DFT results

PBEsol gives Pt_{Ir} in fcc iridium (space group Fm3̄m, no. 225) (sublattice concentration 1/27) an energy of substitution of 0.28 eV.
r2SCAN+D3(BJ) gives a sheet of NbOI2 (space group C2) (3 layers) an ionization potential of 5.48 eV.
PBEsol predicts that RuCoNi (space group P3m1, no. 156) has a bulk modulus B of 256 GPa.
HSEsol predicts that a neutral Al vacancy (site 1 of 3) in Al2O3 (space group R-3) (70-atom cell) has a calculated largest energy gap near the Fermi level of 6.290 eV, a calculated energy of the lowest unoccupied state relative to the highest occupied state of 0.467 eV, a total spin magnetic moment of the cell of 3 μB and a maximum atom-resolved spin moment of 0.349 μB. Experimentally, undoped Al2O3 (R-3c) has a band gap of 8.8 eV.
PBE0@PBE gives a sheet of 4H-gallium selenide (thickness of 3 layers) a calculated VBM–CBM gap of 2.79 eV. In experiments on GaSe (P63mc), the band gap is 3.5 eV (film, 1 layer, 77 K, scanning tunnelling spectroscopy).
PBEsol gives Vac_{Si}⁰ in stishovite (silica) (space group P4₂/mnm, no. 136) (O-rich limit, 24-atom supercell) a formation energy E_f of 5.69 eV.
PET-OMat-S (machine-learned potential) predicts that CoCu₂ (space group P3̄m1, no. 164) has a stiffness matrix element C44 of 50.82 GPa, a Poisson's ratio (Voigt–Reuss–Hill average) of 0.325, a vL (polycrystal) of 5.165 km/s, a vt (polycrystal) of 2.631 km/s and a Debye temperature from elastic constants of 389.3 K.
PBE predicts that Sb_{Na}⁰ (site 2 of 2) in Na₆HgSb (space group P6̄m2, no. 187) (24-atom supercell, elemental reference states) has a formation energy E_f of -0.87 eV.
LDA gives ordered Hf₀.₅Ti₀.₅SSe (space group Pm, no. 6) an average DOS within approximately ±0.4 eV of the Fermi level of 0.214 states/eV per atom.
PET-OMAD-S (machine-learned potential) gives YSc₄N₅ (space group I4/mmm, no. 139) a V/N of 11.8 Å³/atom.
r²SCAN predicts that S_{Pb}⁰ (next to 6 S) in Pb₃Sn₃S₅Se (space group Cm, no. 8) (36-atom simulation cell) has a calculated energy of the lowest unoccupied state relative to the highest occupied state of 0.000 eV.
PET-MAD-S 1.6 (machine-learned potential) gives W₂MoSi₆ (space group C2/m, no. 12) a GH of 175.1 GPa, a VRH Young's modulus of 406.0 GPa, a Poisson's ratio (Voigt–Reuss–Hill average) of 0.159, a vL (polycrystal) of 7.023 km/s, a vt (polycrystal) of 4.471 km/s and a Debye temperature from elastic constants of 617.5 K.